body-centered cubic niobium by vdW-DF-cx -> mean atomic volume 17.7 Å³ per atom; vs expt.: volume = 18.56 Å³/atom (diffraction)
Ti4InAlC2 (P-6m2) by GGA-PBEsol -> mean atomic volume 14.2 Å³ per atom